First-principles data

A neutral selenium vacancy (site 3 of 4) in W3MoSe8 [P-6m2] (cell size N_atoms = 36) was studied in r2SCAN+rVV10, where its theoretical widest gap near the Fermi level equals 0.786 eV and its theoretical gap between filled and empty levels equals 0.786 eV.
Within PBE0@PBE, a sheet of In3GaSe3S [Pm] (2 layers) is found to have a theoretical band gap of 2.42 eV.
the (11-20) KYF4 surface [R-3m] (6.0 Å thick layer) was studied in PBE, where its ionization energy equals 8.21 eV.
Within PBE, IrCoGeSi [P21] is found to have a formation energy of -0.35 eV per atom.
YLuSc2O6 [R3] was studied in PBEsol, where its formation energy equals -3.61 eV per atom.
Within PBE+D3(BJ), a sheet of Re3Se4Cl [P-1] (2 layers) is found to have an electron affinity of 5.15 eV.
The (11-20) surface of ZnSiN2 [P3m1] (13.8 Å film) was studied in PBE, where its electron affinity equals 4.08 eV.
Within r2SCAN, Na4MgTe2BrCl [I4mm] is found to have a hole mass (harmonic mean over directions) of 0.551 m_e.
Cd4Zn2S3Se3 [P3m1] was studied in r2SCAN, where its theoretical widest gap near the Fermi level equals 1.190 eV and its theoretical gap between filled and empty levels equals 1.190 eV.
A neutral H interstitial in YLu2F9 [P-3m1] (36-atom cell, from the pure elements) was studied in PBEsol, where its formation energy equals 3.84 eV.
anti-ThCr2Si2-type La2BiO2 was studied in RPBE+D3 (remark: doubtful), where its density of states within about 0.2 eV of the Fermi level equals 0.162 states/eV per atom.
When TiC (Fm-3m) is measured, the volume is 10.13 Å³/atom (diffraction). TiC [I4/mmm] was studied in SevenNet-0 (machine-learned potential), where its volume equals 10.2 Å³ per atom.
Within LDA, a nanosheet of PtSe2 (remark: doubtful: the average over energy may be far from the value at the Fermi level itself, and can even change the other way) is found to have a density of states within about 0.4 eV of the Fermi level of 0.013 states/eV per atom.
Within rSCAN, a sheet of BiSbSe3 (remark: doubtful) is found to have an electron affinity of 5.14 eV.
Within PBEsol, the (001) MoAlB MAB phase surface (7.7 Å thick layer) is found to have a surface energy of 3.06 J/m².
In experiments on InP (P63mc), the band gap is 1.42 eV (nanostructure, 300 K, photoluminescence). the (10-10) wurtzite InP surface [P63mc] (14.4 Å thick layer) was studied in HSE06, where its theoretical band gap equals 1.72 eV.